Calculated properties

compound & symmetry & case & functional & remark & result & expt. \\
\hline
Na2Mg2PSb & P4mm & - & BLYP & - & m$_h$* (harmonic average over directions) 0.506 m0; G$_{VRH}$ 14.67 GPa; E$_{VRH}$ 37.74 GPa; elastic stiffness c11 67.51 GPa; elastic stiffness c12 4.62 GPa & - \\
Co4 Ni1 & No. 71 & - & HSEsol & - & total magnetic moment per atom 1.73 μB per atom & - \\
Ge & Pbam & - & DFT (r2SCAN) & - & mean atomic volume 23.8 Å³/atom & Ge (Fd-3m): volume = 22.63 Å³/atom (298 K, diffraction) \\
SnSiGe2 & P3m1 & +4.5% uniaxial strain along [1-100], other dimensions held & DFT-PBEsol & - & theoretical electronic band gap 0.00 eV & - \\
Ba1 Cu1 In5 & No. 123 & - & WC & - & density of states N(E) averaged over approximately E$_F$ ± 0.2 eV 0.490 states/eV per atom & - \\
Co1 Si1 & No. 194 & - & RPA@PBEsol & doubtful: it includes the strain energy of another functional's geometry & total-energy difference E − E_P213 272.4 meV atom⁻¹ & - \\
Bi2 La1 Y1 & No. 166 & - & DFT (r2SCAN) & - & frequency of the lowest Γ-point optical mode (negative values denote imaginary frequencies) 82.50 cm^-1 & - \\
Al2 C1 S1 & No. 115 & - & DFT (LDA) & - & theoretical electronic band gap 0.36 eV & - \\
Al2 In1 N4 Sc1 & No. 166 & at 7.5 gigapascals & PET-OMat-S+D3(BJ) (machine-learned potential) & - & mean atomic volume 9.7 Å³/atom & - \\
Ca2 Cd1 O3 & No. 71 & - & MACE-MPA-0 (machine-learned potential) & - & Γ-point frequency of the computational cell's topmost phonon branch 696.5 cm^-1 & - \\
Hg4 Mg1 S4 Se1 & No. 160 & (0001)-plane biaxial strain: +0.8% & DFT (r2SCAN) & - & strain along the (0001) plane normal -0.753 % & - \\
Mo1 O6 W1 & No. 160 & at 8 gigapascals & revPBE0 & - & theoretical minimum direct energy gap 4.155 eV & - \\
Ta3NbAs2P2 & Cm & - & hybrid DFT (HSE06) & - & theoretical electronic band gap 0.00 eV & - \\
SnTe2 & Pnnm & - & optPBE-vdW & - & density of states N(E) averaged over approximately E$_F$ ± 0.2 eV 0.270 states/eV per atom & - \\
Pt1 Rh2 Zn3 Zr3 & No. 189 & fixed Zr$_3$PtNi$_2$Zn$_3$ cell & PBEsol+DMFT & - & largest lasting magnetic moment of any d shell in the paramagnetic regime 0.045 μB; largest instantaneous d-shell moment m$_{inst}$ 1.173 μB; quasiparticle mass renormalization 1.012 & - \\
Mo2RuNi & I4/mmm & - & DFT-PBEsol & - & density of states N(E) averaged over approximately E$_F$ ± 0.2 eV 0.533 states/eV per atom; ⟨v$_F$⟩ 6.285 10⁵ m/s; G$_{VRH}$ 131.9 GPa; E$_{VRH}$ 343.0 GPa; isotropically averaged Drude plasma energy 6.766 eV; intraband plasma frequency ω$_p$ (E ∥ ab) 7.114 eV & - \\
Ag2 Al4 Cu1 Ir1 & No. 156 & - & hybrid DFT (HSE06) & - & mean atomic volume 15.8 Å³/atom & - \\
B1 Ga1 P2 & No. 160 & (0001)-plane biaxial strain: +3% & PET-OMAD-S+D3(BJ) (machine-learned potential) & - & average lattice thermal conductivity at 300 K 36.83 W/(m K); κ$_{ph}$(300 K) perpendicular to the c axis 36.51 W/(m K); lattice thermal conductivity κ$_L$ along c at 300 K 37.47 W/(m K); average lattice thermal conductivity of the isotopically pure crystal at 300 K 39.19 W/(m K) & - \\
Cr1 Nb2 Ti1 & No. 123 & - & DFT (r2SCAN) & - & enthalpy of formation 0.13 eV atom⁻¹ & - \\
Cd1 Mg2 O4 Zn1 & No. 166 & at 5 gigapascals & N12 & - & theoretical electronic band gap 2.19 eV & - \\
Ba1 Ge2 Si1 Zn4 & No. 123 & - & SevenNet-l3i5 (machine-learned potential) & without LO-TO splitting & highest Γ-point phonon frequency 213 cm^-1 & - \\
HfRhPdCu & Pmmm & - & DFT-PBEsol & - & density of states N(E) averaged over approximately E$_F$ ± 0.2 eV 0.209 states/eV per atom; ⟨v$_F$⟩ 3.569 10⁵ m/s; G$_{VRH}$ 93.74 GPa; E$_{VRH}$ 243.7 GPa; Poisson's ratio (Hill) 0.300; longitudinal sound velocity v$_l$ (polycrystalline) 5.046 km s⁻¹ & - \\
Ga7 Zr1 & No. 225 & - & hybrid DFT (HSE06) & - & K$_0$ 77 GPa & - \\
AgCuSb & F-43m & - & DFT-PBEsol & without LO-TO splitting & highest Γ-point phonon frequency 184 cm^-1 & - \\